Computed values

BiNOF₆ [P1̄] was studied in HSE06, where its computed least direct gap equals 4.97 eV.
Within HSE06, TlBa2F7 [P21/c] is found to have a computed least direct gap of 5.73 eV.
Re₂PS₄I₂ [P1̄] was studied in HSE06, where its computed least direct gap equals 1.95 eV.
CdSb2I2 [R-3m] was studied in HSE06, where its computed least direct gap equals 1.49 eV.
Sc₂(CN₂)₃ (scandium carbodiimide) [R3̄c] was studied in HSE06, where its computed least direct gap equals 4.75 eV, its density equals 2.34 g/cm³ and its energy above competing phases equals -26 meV/atom.
Within HSE06, LiAlO₂ (lithium aluminate) [Pnma] is found to have a computed least direct gap of 8.28 eV.
PtSnSe [Pbca] was studied in HSE06, where its computed least direct gap equals 0.61 eV.
Within HSE06, Sn₃Mg₂O₈ [P6₃mc] is found to have a computed least direct gap of 4.03 eV, a density of 5.62 g/cm³ and an energy above competing phases of 64 meV/atom.
ReGa2Ge [P42/mnm] was studied in HSE06, where its computed least direct gap equals 0.77 eV.
TeO₂ (tellurium dioxide) [Fdd2] was studied in HSEsol, where its computed least direct gap equals 5.28 eV, its computed band gap with spin-orbit coupling equals 4.44 eV, its density equals 5.72 g/cm³ and its energy above competing phases equals 31 meV/atom. As measured, TeO2 (P41212) has a band gap of 3.58 eV (powder, 295 K, diffuse reflectance). As measured, TeO2 (alpha-TeO2 (paratellurite), P41212) has a smallest direct gap of 3.79 eV (powder, diffuse reflectance spectroscopy). As measured, TeO2 (α (paratellurite), P41212) has a density of 6 g/cm³ (single crystal).
Bi₂Se₃ (bismuth selenide) [Fddd] was studied in HSE06, where its computed least direct gap equals 1.06 eV. Experimentally, Bi2Se3 (tetradymite, R-3m) has a band gap of 0.27 eV (298 K).
Within HSE06, YGeSbTe4 [Pnma] is found to have a computed least direct gap of 0.70 eV.
TlAgZn2As2S6 [I-42m] was studied in HSE06, where its computed least direct gap equals 2.26 eV.
Within HSE06, InBiTl₂S₄ [C2/m] is found to have a computed least direct gap of 1.57 eV.
Within HSE06, (ClF₂)(AsF₆) (difluorochloronium hexafluoroarsenate) [C2/c] is found to have a computed least direct gap of 5.77 eV.
Within HSE06, ZnCu₂O₂ [P4₁2₁2] is found to have a computed least direct gap of 1.76 eV.
Within r2SCANh, Al₃AuK₂Te₆ [C2/c] is found to have a computed least direct gap of 2.62 eV, a density of 4.58 g/cm³ and an energy above competing phases of 5 meV/atom.
SnZnTl₂Te₄ [I4̄2m] was studied in HSE06, where its computed least direct gap equals 0.85 eV and its computed band gap with spin-orbit coupling equals 0.68 eV.
Within HSE06, Sn₂Rb₂S₃ [I2₁3] is found to have a computed least direct gap of 1.65 eV.
WNdN₃ [Pna2₁] was studied in r2SCANh (remark: 4f levels left out), where its computed least direct gap equals 1.88 eV and its computed band gap with spin-orbit coupling equals 1.86 eV.
Al₂MgSiN₄ [Pnma] was studied in r2SCAN+rVV10, where its computed least direct gap equals 4.82 eV.
Within HSE06, Pb₂GeO₆ [P321] is found to have a computed least direct gap of 0.77 eV and a computed band gap with spin-orbit coupling of 0.80 eV.
Within HSE06, V₃Ta₃Ti₂O₁₆ [P1̄] is found to have a computed least direct gap of 2.42 eV.
Ra₃SiO [Pnma] was studied in HSE06, where its computed least direct gap equals 0.79 eV.
Within HSEsol, CdI [R3̄m] is found to have a computed least direct gap of 2.49 eV, a density of 5.32 g/cm³ and an energy above competing phases of 48 meV/atom.
Be2PH [Cmcm] was studied in r²SCAN, where its computed least direct gap equals 1.91 eV.
Hf₂CaO₂N₂ [R3̄m] was studied in HSE06, where its computed least direct gap equals 4.01 eV.
PdRb₅O₂Te [P4/mmm] was studied in HSE06, where its computed least direct gap equals 1.79 eV.
Within HSE06, Ti₂PbSrS₆ [P2₁/m] is found to have a computed least direct gap of 1.15 eV.
Sn₂InAuZn₂Te₈ [P222] was studied in HSE06, where its computed least direct gap equals 0.49 eV.
BaAs2O6 [C2] was studied in r2SCAN+rVV10, where its computed least direct gap equals 3.53 eV.
Within HSEsol, AlNd₃S₆ [Cmc2₁] (remark: 4f levels left out) is found to have a computed least direct gap of 2.85 eV and a computed band gap with spin-orbit coupling of 2.84 eV.